[PBEsol+D3] triclinic C16H14IN3S2 (P1, No. 1), P = 3 GPa (remark: doubtful): hole conductivity effective mass (directional harmonic mean) = 6.438 m_e
[r²SCAN] orthorhombic PdIrSr (Imma, No. 74), fixed SrIrNi cell: theoretical energy band gap = 0.00 eV
[r²SCAN+D3(BJ)] triclinic C3H3N3S3 (P-1, No. 2), P = 2 GPa: mean atomic volume = 12.0 Å3/atom; vs measured: C3H3N3S3 (P-1) at ambient pressure: volume = 13.54 Å³/atom (173 K, diffraction)
[LDA] monoclinic AlGaN2 (Cm, No. 8), under biaxial strain of -0.75% in the (100) plane: conduction-band effective mass = 0.25 m_e
[r²SCAN] orthorhombic PdCo2SiO4 (Fmm2, No. 42): ΔE_f = -1.48 eV atom⁻¹
[r²SCANh] monoclinic silver tetrachloroaurate (C2/m, No. 12): theoretical smallest valence-to-conduction band gap at the same k-point = 1.851 eV
[r²SCAN] orthorhombic Pt3Ag2IrMo2 (Pmm2, No. 25), -2% strain applied along the [001] axis: longest center-to-vertex distance in the Pt coordination polyhedron = 2.828 Å, average lateral strain = 0.652 %
[r²SCAN] tantalum(IV) sulfide, 2D sheet: lowest zone-centre optic mode frequency (negative when imaginary) = 218.9 cm-1
[mBJ] monoclinic H4MnO2Cl2 (C2/m, No. 12), +3% strain applied along the [001] axis (remark: not the ground state; doubtful: the differences between the cells may be largely numerical noise or rounding): conduction-band effective mass = 2.86 m_e
[r²SCAN+rVV10] rhombohedral Fe2Sb3 (R-3c, No. 167), under biaxial strain of +1.5% in the (0001) plane: net magnetic moment μ = 0.90 μ_B/atom
[PBEsol] hexagonal GaNaAsH (P6_3mc, No. 186): G_H = 24.72 GPa, VRH-averaged elastic modulus E = 60.49 GPa, single-crystal elastic constant C11 = 100.2 GPa, single-crystal elastic constant C12 = 30.35 GPa, single-crystal elastic constant C13 = 16.87 GPa
[r²SCAN] monoclinic Ge3C4 (C2/m, No. 12): theoretical energy band gap = 0.89 eV
[PBEsol] rhombohedral HgRb2Cs2Sb2 (R-3m, No. 166): conduction-band effective mass = 0.27 m_e
[GW (G₀W₀@HSE06)] Ga2BN3 (Imm2): theoretical energy band gap = 4.53 eV
[SevenNet-l3i5 (machine-learned potential)] CaPbSn2O6 (P4/mmm): ΔE relative to Pmm2 = 25.39 meV/atom
[r²SCAN] tetragonal ZnMnMg (P4/nmm, No. 129): theoretical density = 5.452 g/cc, mean nearest-neighbour (NN) spacing = 2.573 Å, a = 2.866 Å, unit-cell parameter c = 10.73 Å, average nearest-neighbor distance at the 13-coordinate Mn site = 2.595 Å
[TM] rhombohedral tin(IV) selenide (R-3m, No. 166): theoretical energy band gap = 0.43 eV; vs measured: SnSe2 (P-3m1): optical gap = 1.21 eV (300 K, piezoreflectance)
[PBEsol] orthorhombic Ni2ZnLu2 (Immm, No. 71), -1.5% strain applied along the [100] axis: electronic density of states near the Fermi level (within about 0.2 eV) = 0.619 states/eV per atom, total energy per atom referenced to zero strain = 1.510 meV/atom, applied uniaxial stress (σ > 0 for tension) = -1.715 GPa
[TASK] hexagonal AlW2TaC2 (P6_3/mmc, No. 194): electronic density of states near the Fermi level (within about 0.4 eV) = 0.469 states/eV per atom
[PBEsol+D3(BJ)] hexagonal beryllium nitride, under biaxial strain of -1.5% in the (0001) plane: theoretical energy band gap = 4.01 eV; vs measured: Be3N2 (Ia-3): band gap = 3.8 eV (film, ellipsometry)
[PBEsol] α-lithium nitride: ΔE_f = -0.43 eV atom⁻¹; vs measured: formation enthalpy = -164 kJ/mol
[HSE06] orthorhombic CuLuO3 (Pbcm, No. 57), under +1.5% shear between [010] and [001]: onset energy of strong light absorption (abs. coeff. 10/μm) = 2.858 eV, R at 589 nm = 22.21 %, refractive index n (λ = 589 nm) = 2.783, 589 nm extinction coefficient = 0.000, refractive index n (λ = 193 nm) = 1.547, 193 nm extinction coefficient = 0.530
[MS2] Zr4Ag3Pt5Sn4 (P-43m): electronic density of states near the Fermi level (within about 0.4 eV) = 0.383 states/eV per atom
[SG4] cubic strontium stannate, under biaxial strain of +1.5% in the (111) plane: hole conductivity effective mass (directional harmonic mean) = 0.998 m_e, total energy per atom referenced to zero strain = 5.068 meV/atom, average in-plane stress (tensile positive) = 4.202 GPa